Simulation summary

When Ge3 Pt2 S2 Se3 (space group R3m) (at 0.5 GPa) is calculated with GGA-PBEsol, the D_calc is 8.097 g/cm3, the mean nearest-neighbour (NN) spacing is 2.579 Å and the average nearest-neighbor distance at the 6-coordinate Pt site is 2.573 Å.
We ran GGA-PBEsol on Ag1 Bi1 Cu1 (space group P6_3mc) and found that its enthalpy of formation is 0.23 eV per atom.
We ran PBEsol+SOC on I3 Na1 V1 (space group P6_3/mmc) (remark: not the ground state) and found that its total magnetic moment per atom is 0.60 μB/atom.
When Ag1 Ba1 P1 (space group P-6m2) (-4.5% uniaxial strain along [0001]) is calculated with HSE, the calculated Eg is 0.74 eV.
We ran PET-MAD-S 1.6 (machine-learned potential) on Al4 Cu1 Pt1 Ti2 (space group Amm2) and found that its bulk modulus B0 is 123 GPa.
When Ag2 Ba2 La2 S5 Se1 (space group Cm) is calculated with GGA-PBEsol (remark: doubtful), the one-third of the trace of the high-frequency dielectric tensor is 7.130 and the static refractive index n(0) averaged over directions is 2.670.
Measurements on O3 Sr1 Ti1 (cubic perovskite, Pm-3m) find a band gap of 3.2 eV. We ran r²SCAN on O3 Sr1 Ti1 (space group R-3) and found that its calculated Eg is 4.10 eV.
When Li1 Na1 Te1 (space group P-62m) is calculated with r²SCAN, the directionally averaged hole effective mass (harmonic mean) is 0.786 m0.
We ran optB86b-vdW on Au1 Ge1 La1 Y1 (space group Amm2) (on the lattice of LaYRhGe) and found that its density of states within about 0.2 eV of the Fermi energy is 0.638 states/eV per atom and its Fermi velocity averaged over the Fermi surface is 3.402 10⁵ m/s.
When Cr2 Mn1 Mo3 V6 (space group Cmmm) is calculated with HSE12s+SOC, the density of states within about 0.4 eV of the Fermi energy is 0.599 states/eV per atom.
When Re3S3Se2Te (space group P3m1) is calculated with rVV10, the total magnetic moment per atom is 0.10 μB/atom.
We ran HSE on Mo1 Nb1 O8 V1 (space group Cm) and found that its calculated Eg is 2.50 eV.
We ran GGA-PBEsol on Al3 Cu3 Nb1 Ta1 (space group P4mm) (+1.5% biaxial strain in the (001) plane) (remark: without LO-TO splitting) and found that its ω_max(Γ) is 328 1/cm.
We ran PET-OMAD-S (machine-learned potential) on CuGeAs2 (space group I-42d) and found that its C44 is 17.59 GPa and its ν (Hill average) is 0.423.
When In2 Mg1 O1 Y1 (space group P4/mmm) is calculated with MACE-MPA-0 (machine-learned potential), the maximum phonon frequency at Γ (simulation cell) is 580.5 1/cm.
Measurements on unstrained TiO2 (brookite, Pbca) find a band gap of 3.23 eV. When brookite (TiO2) (-0.8% uniaxial strain along [001]) is calculated with vdW-DF3-opt1, the calculated smallest direct gap is 2.340 eV.
We ran HSE on B2 Fe1 V1 (space group Amm2) (at 10 GPa) and found that its calculated Eg is 0.00 eV.
We ran GGA-PBEsol on Ag1 Cu1 (space group Amm2) and found that its V/N is 16.1 Å³ per atom.
When As2 Ca1 Mg1 Na2 (space group P-4m2) is calculated with r²SCAN, the D_calc is 2.755 g/cm3, the mean nearest-neighbour (NN) spacing is 2.845 Å, the cell parameter a is 4.667 Å, the length of lattice vector c is 7.200 Å and the average nearest-neighbor distance at the 14-coordinate Na site is 3.606 Å.
When Mg1 Pt2 Sr1 Zr1 (space group I-4m2) is calculated with PET-OMat-S (machine-learned potential), the C44 is 26.18 GPa, the ν (Hill average) is 0.343, the polycrystalline P-wave velocity is 3.804 km s⁻¹, the transverse wave speed cT in a polycrystalline solid is 1.859 km s⁻¹ and the θD from elastic constants is 218.7 K.
We ran GGA-PBEsol on Cu1 Ni1 Sn1 (space group P4_2/mmc) and found that its C33 is 227.6 GPa, its C44 is 62.20 GPa, its ν (Hill average) is 0.331, its polycrystalline P-wave velocity is 4.750 km s⁻¹, its transverse wave speed cT in a polycrystalline solid is 2.388 km s⁻¹ and its θD from elastic constants is 317.0 K.
We ran GGA-PBEsol on CaLa2GeN (space group P4/mmm) and found that its C33 is 132.7 GPa, its C44 is 45.10 GPa, its ν (Hill average) is 0.240, its polycrystalline P-wave velocity is 4.881 km s⁻¹, its transverse wave speed cT in a polycrystalline solid is 2.856 km s⁻¹ and its θD from elastic constants is 329.1 K.
When WAlO4 (space group Cmmm) is calculated with r²SCAN, the enthalpy of formation is -2.66 eV per atom.
We ran DFT-LDA on Ga1 In1 Te5 (space group Cmc2_1) (remark: doubtful: it includes the strain energy of another functional's geometry) and found that its ΔE_mix vs. Cc In2Te5 and Cc Ga2Te5 is 3.914 meV atom⁻¹.
We ran r²SCAN on C2 Hf1 Nb1 (space group Pmmn) and found that its enthalpy of formation is -0.93 eV per atom.
When Mo1 Re1 S3 Te1 (space group P3m1) (at 6 GPa) is calculated with DFT-LDA, the density of states within about 0.2 eV of the Fermi energy is 0.326 states/eV per atom.
We ran MS2 on Ag1 Al3 Ir2 Zr3 (space group P-62m) and found that its density of states within about 0.2 eV of the Fermi energy is 0.279 states/eV per atom.
When C49 HfSi2 (+1.5% biaxial strain in the (010) plane) is calculated with rev-vdW-DF2, the density of states within about 0.2 eV of the Fermi energy is 0.263 states/eV per atom.
When Ba1 Li2 O4 Ti1 (space group I-42m) is calculated with LDA+U, the V/N is 12.7 Å³ per atom.
When F1 Hg1 (I4/mmm) is measured, the volume is 18.25 Å³/atom (diffraction). When F1 Hg1 (space group I4/mmm) is calculated with r2SCAN+D4, the V/N is 18.1 Å³ per atom.
We ran HSE on Ge1 Nb1 Si1 V1 (space group Pmm2) and found that its bulk modulus B0 is 175 GPa.
We ran PET-OMAD-S+D3(BJ) (machine-learned potential) on Ga1 Li2 S4 Tl1 (space group I-4) and found that its bulk modulus B0 is 45 GPa.